## VSCl2 (Imm2, #44)
r2SCAN+U+rVV10 results
mean atomic volume: 23.1 Å^3/atom

## RbI (rubidium iodide) (P6_3/mmc, #194)
DFT-HSE06 results
computed energy gap: 4.69 eV
measured: RbI (rock salt, Fm-3m): band gap = 6.3 eV (mostly low-temperature values)

## Ta2NbWCo2 (Fmm2)
DFT-r2SCAN results
D_calc: 13.99 g/cm^3
energy relative to competing phases: 68 meV atom⁻¹
atomization energy per atom: 6.71 eV/atom
N(EF): 0.79 per eV per atom

## SrCaSiO4 (calcium strontium orthosilicate) (P2_1/c, #14)
DFT-HSE06 results
heat of formation: -3.12 eV/atom

## Ir4Lu3Ge4 (Immm, #71)
DFT-r2SCAN results
mean atomic volume: 17.4 Å^3/atom

## Be2Th3Si2C (R-3m, #166)
DFT-r2SCAN results
D_calc: 8.49 g/cm^3
atomization energy per atom: 5.92 eV/atom
N(EF): 0.20 per eV per atom

## TlAc2Sb4 (P-4m2, #115)
r2SCAN+rVV10 results
magnetic moment: 0.00 Bohr magnetons per atom

## Al5Ni4Si (P3m1, #156)
DFT-r2SCAN results
computed energy gap: 0.00 eV

## Bi2Ba6AsN (Fm-3m, #225)
DFT-HSE06 results
computed energy gap: 0.80 eV

## baddeleyite-type tantalum oxynitride
PBEsol, at 300 K with vibrations results
mean atomic volume at T = 300 K from the PBEsol functional with lattice vibrations: 10.65 Å^3/atom
measured: volume = 10.66 Å³/atom (diffraction)

## Cs2AgHgCl6 (I4/mmm), element: Ag
r2SCAN+U (U by linear response) results
r2SCAN+U band gap (own U, no V): 0.30 eV

## Cu3BI6 (C2, #5), spin polarization neglected
HSE06+D3 results
heat of formation: -0.15 eV/atom